Computed values

| crystal | symmetry | measured | method | remark | result |
|---|---|---|---|---|---|
| η-TiNi3 | P63/mmc | volume 11.67 Å³/atom (diffraction) | LAK | - | cell volume per atom 11.9 Å3/atom |
| W₁₈O₄₉ | P2/m, monoclinic | - | r2SCAN+U | - | spin magnetic moment of W 0.58 μ_B |
| half-Heusler ZrNiSn | F4̄3m, cubic | a = 6.109 Å (neutron powder diffraction) | RPBE | - | lattice parameter a 6.196 Å |
| Mg2Si | Fm-3m | formation enthalpy -67 kJ/mol | HSE06+D3 | - | formation energy from the elements -0.20 eV per atom |
| rhombohedral LaAlO₃ | R3̄c, rhombohedral | C33 411 GPa (Brillouin scattering and ultrasound), C44 121 GPa (Brillouin scattering and ultrasound), C66 93 GPa (Brillouin scattering and ultrasound) | PBE | - | elastic constant C33 355 GPa; elastic constant C44 107 GPa; elastic constant C66 94.9 GPa |
| GdIr₂ | Fd3̄m, cubic | formation enthalpy -210 kJ/mol, or -0.71 eV/atom (powder, direct synthesis calorimetry) | B3LYP | - | formation energy from the elements -0.94 eV per atom |
| Bi₁₂GeO₂₀ | I23, cubic | refractive index 2.55 | revPBE+D3 | of the electrons alone, at long wavelengths | refractive index 2.53; double refraction 0.000 |
| chalcostibite CuSbS2 | Pnma | a = 6.018, b = 3.796, c = 14.495 Å (diffraction, on the paper's own axes) | AM05 | - | lattice parameter a 6.025 Å; unit-cell edge length b 3.774 Å; c lattice constant 14.163 Å |
| La₅Ge₃ | P6₃/mcm, hexagonal | - | r2SCAN+D3 | - | spin magnetic moment of La 0.15 μ_B |
| orthorhombic CaBr₂ | - | a = 6.584, b = 6.871, c = 4.342 Å (diffraction, on the paper's own axes) | optB86b-vdW | - | lattice parameter a 6.500 Å; unit-cell edge length b 6.900 Å; c lattice constant 4.293 Å |
| CeAl2 | Fd-3m | a = 8.06 Å (C15 (Cu2Mg type), diffraction) | rev-vdW-DF2 | - | lattice parameter a 7.929 Å |
| tetragonal BiOCl | - | - | r2SCAN+D3 | the highest of several in any direction | longitudinal optical phonon frequency at the Γ point 542 cm^-1 |
| NbFeSb half-Heusler | - | Debye temperature 375 K (polycrystal, calorimetric, C/T vs T² fit below 11 K) | r2SCANh | - | Debye temperature θ_D 421 K |
| Ca₃Fe₂Si₃O₁₂ | Ia3̄d, cubic | a = 12.048 Å (andradite, synthetic end member) | PBEsol | - | lattice parameter a 12.043 Å |
| B₆P | R3̄m, rhombohedral | a = 5.989, c = 11.859 Å (powder X-ray diffraction) | AM05 | - | lattice parameter a 5.968 Å; c lattice constant 11.792 Å |
| YGa | Cmcm | volume 23.79 Å³/atom (diffraction) | optB86b-vdW | - | cell volume per atom 23.5 Å3/atom |